Calculations on Al₃NiLa₄ (Pmm2, orthorhombic) with HSE yield an E_form of -0.39 eV/atom.

Calculations on chalcopyrite SnCdAs₂ (I4̄2d, tetragonal) with AM05 yield an atomic volume of 28.2 Å³/atom.

Calculations on rock-salt MgSe (-2% biaxial strain in the (001) plane) with GW (G0W0 from LDA) yield a calculated lowest direct bandgap of 3.661 eV. In the lab, unstrained MgSe (zinc blende, F-43m) shows a band gap of 4.05 eV (300 K).

Calculations on GdNaSe₂ (R3̄m, rhombohedral) (-2.4% biaxial strain in the (0001) plane) with HSE06+SOC (remark: doubtful: the k-points may have missed a band edge, or a crossing of bands) yield a calculated band gap of 2.05 eV.

Calculations on GaNiTa (P6̄m2, hexagonal) with OFR2 yield an atomic volume of 13.9 Å³/atom.

Calculations on Sr3SSe2 (P-3m1) (+0.5% uniaxial strain along [1-100]) with optB86b-vdW yield a calculated lowest direct bandgap of 2.712 eV.

Calculations on W₂AlCuO₈ (C2/c, monoclinic) with HSE yield a calculated band gap of 2.25 eV.

With r2SCAN+rVV10, we obtain for NaBe4As3 (R-3m) a conduction-band effective mass of 0.32 m₀.

Calculations on rock-salt InAs (Fm3̄m, cubic) (-3% uniaxial strain along [110]) with HISS yield an atomic volume of 22.3 Å³/atom. When unstrained InAs (F-43m) is measured, the volume is 27.79 Å³/atom (diffraction).

With r²SCAN, we obtain for AgCuLa₂Ca₂P₄ (Cm, monoclinic) (remark: without LO-TO splitting) a highest optical phonon frequency at Γ of 293 1/cm.

Calculations on BiK₂LiF₆ (R3̄, rhombohedral) with r²SCAN (remark: doubtful) yield a hole effective mass (harmonic mean over directions) of 2.979 m₀.

With r2SCAN+rVV10, we obtain for Sn3MgO4 (Amm2) (+4.5% shear strain between [010] and [100]) a calculated band gap of 1.08 eV.

With GGA-PBEsol, we obtain for TiCsO₆Cl (P312, trigonal) (+2.4% biaxial strain in the (0001) plane, other dimensions held) (remark: without LO-TO splitting) a highest optical phonon frequency at Γ of 709 1/cm.

Calculations on Zr₅Sc (P6̄2m, hexagonal) with LAK yield an E_form of -0.02 eV/atom.

With GGA-PBEsol, we obtain for LaKCsFrI₆ (F4̄3m, cubic) a mean electronic dielectric constant ε_∞ of 3.301, a directionally averaged long-wavelength refractive index of 1.817 and a birefringence n_∥ − n_⊥ relative to the optic axis of 0.000.

Calculations on Mg₂CaLa₃ (P4/mmm, tetragonal) with vdW-DF3-opt1 yield a mean density of states in a window of roughly ±0.2 eV centred on E_F of 0.941 states/eV per atom.

With HISS, we obtain for Ti2AuC (P63/mmc) a mean density of states in a window of roughly ±0.2 eV centred on E_F of 0.476 states/eV per atom.

Calculations on rhombohedral Bi₂Te₃ (+3% uniaxial strain along [11-20]) with LDA yield a wavenumber of the lowest-lying optical phonon at the Brillouin zone centre (negative if imaginary) of 42.24 1/cm.

Calculations on Ruddlesden-Popper Ba2SnO4 (I4/mmm) (+2% uniaxial strain along [110]) with GGA-PBEsol yield a wavenumber of the lowest-lying optical phonon at the Brillouin zone centre (negative if imaginary) of 78.43 1/cm, a mean electronic dielectric constant ε_∞ of 4.406 and a directionally averaged long-wavelength refractive index of 2.099.

With SCAN+rVV10, we obtain for PbBa₄O₅ (I4, tetragonal) (+1% biaxial strain in the (001) plane) an atomic volume of 20.6 Å³/atom.

Calculations on C₂SbO₃ (C2/m, monoclinic) with r2SCAN+D3(BJ) (remark: doubtful) yield a conduction-band effective mass of 1.99 m₀.

Calculations on Ti₂Si (I4/mcm, tetragonal) with WC (remark: doubtful: it includes the strain energy of another functional's geometry) yield an E_form of -0.73 eV/atom.

Calculations on InLiSe₂ (R3̄m, rhombohedral) with LAK yield an E_form of -0.95 eV/atom.

With GGA-PBEsol, we obtain for Mg₇Se₃Te₄ (R3m, rhombohedral) a calculated band gap of 1.66 eV.

With r²SCAN, we obtain for Ga₃InSbAs₃ (Pm, monoclinic) (remark: doubtful: the gap is so narrow that the bands may be inverted) a conduction-band effective mass of 0.03 m₀.

Calculations on In₂La₃ (Immm, orthorhombic) with rev-vdW-DF2 yield a calculated band gap of 0.00 eV.

Calculations on Na₂RbSbSeS₃ (Cm, monoclinic) with DD-PBE0 yield a calculated band gap of 3.99 eV.

With HISS, we obtain for TlRb₂CsCl₆ (R3, rhombohedral) (remark: doubtful) a hole effective mass (harmonic mean over directions) of 2.332 m₀.

With RPA@r2SCAN, we obtain for SnZrO₄ (I4̄m2, tetragonal) an E_form of -2.71 eV/atom.

Calculations on InBiF₆ (R3̄, rhombohedral) with PET-MAD-S 1.6 (machine-learned potential) (remark: doubtful: it relaxed to a cell whose proportions differ from the given one's by over 8%) yield an E_form of -2.67 eV/atom.

With PET-MAD-S 1.6 (machine-learned potential), we obtain for Ca3BN3 (P4/mmm) an atomic volume of 14.6 Å³/atom. Experimentally, it has a volume of 14.78 Å³/atom (diffraction).

Calculations on CsLaPbF6 (P3) with r²SCAN yield an E_form of -3.49 eV/atom.